First-principles data

TaNb₂C₃ (I4/mmm, #139) by r2SCAN meta-GGA -> theoretical band gap 0.0 eV
HgZnSSe (R3m, #160) by DFT-LDA (remark: doubtful: the gap is so narrow that the bands may be crossed or inverted) -> theoretical band gap 0.1 eV
ReMoO6 (P4/mmm), +1.6% biaxial strain in the (001) plane by DFT (PBEsol) -> theoretical band gap 0.0 eV
Al7Te10 (R32), +0.5% biaxial strain in the (10-10) plane by HSE06@PBE (remark: doubtful: the k-points may have missed a band edge, or a crossing of bands) -> theoretical band gap 2.2 eV
In₂Ga₂PAs₃ (Pm, #6) by HSE06@PBE -> theoretical band gap 0.8 eV
HfCrFe₂ (P4/mmm, #123), uniaxial strain ε = -1.2% along [001] by DFT-LDA -> theoretical band gap 0.0 eV
WMoS₄ (P-6m2, #187), ε = +2.4% along [11-20], all other strain components zero by revPBE -> theoretical band gap 0.8 eV; vs observed: unstrained WMoS4 (alloy, P63/mmc): band gap = 1.4 eV (photoluminescence at ambient conditions)
Zr₂V₂WRe (C2/m, #12), strained +4.5% in shear between [010] and [100] by PW91 -> theoretical band gap 0.0 eV